cubic TiAl3, under +4.5% shear between [110] and [001] / HSE06 / lowest zone-center optical phonon frequency (negative if imaginary): 259.4 1/cm
MnV3Se8 in P-3m1 / rVV10 (remark: doubtful: the cell and its end members may not have kept one structure) / energy of mixing ΔE_mix (reference states: MnSe2 and VSe2, both in space group P-3m1): 12.37 meV atom⁻¹
HfAuGa in F-43m, no. 216 / HSE06 (remark: without LO-TO splitting) / highest-frequency Γ mode without LO–TO splitting: 178 1/cm
CsKGe2F6 in Pm, no. 6 / PBE0-1/3+SOC / volume: 21.7 A^3/atom
BaSrMgB2S6 in Cm, no. 8, under biaxial strain of -1% in the (100) plane / r2SCAN / strain energy: 1.569 meV atom⁻¹ / average of the two in-plane principal stresses (tension taken as positive): -1.165 GPa
VCuNi in P-6m2, no. 187 / HSE06 / ΔEf: 0.14 eV per atom
Ag4SiGeS6 in Cm / HSE06 / calculated VBM–CBM gap: 1.11 eV
Na2LiRhCl6 in R3 / vdW-DF (remark: doubtful) / harmonic average of the effective mass of holes over crystal directions: 4.180 m_0
In4P3Sb in I-42m, no. 121 / N12 / bulk elastic modulus: 61 GPa
Ga2SbS4 in I4/m, no. 87, under biaxial strain of +1.6% in the (001) plane / MACE-MPA-0 (machine-learned potential) / strain energy: 1.124 meV atom⁻¹ / average of the two in-plane principal stresses (tension taken as positive): 0.412 GPa
α-PbO2-type GeO2 in Pbcn, no. 60, under +1.5% shear between [010] and [100] / PBEsol / low-frequency dielectric constant: 14.2 [observed: unstrained GeO2 (P42/mnm): static permittivity = 14.5 (single crystal, in the basal plane, infrared reflectance)]
SiC in P-6m2, no. 187, +1% axial strain in the [11-20] direction / r2SCAN+rVV10 / strain energy: 2.100 meV atom⁻¹ / uniaxial stress σ (positive in tension): 4.813 GPa
ScNbO4 in Cmc21 / HSE06 (remark: without LO-TO splitting) / highest-frequency Γ mode without LO–TO splitting: 979 1/cm
KLi2Bi in Pmmn, no. 59 / SevenNet-0 (machine-learned potential) / Debye temperature from elastic constants: 155.5 K
Pb4ZnS3Se2 in I4mm, no. 107 / r2SCAN / volume: 26.3 A^3/atom
Sr2LaAgF8 in I4/mmm, no. 139 / r2SCAN / lowest zone-center optical phonon frequency (negative if imaginary): 76.83 1/cm / orientationally averaged electronic relative permittivity εr,∞: 2.372 / n∞ (orientational average): 1.540 / ne − no: -0.004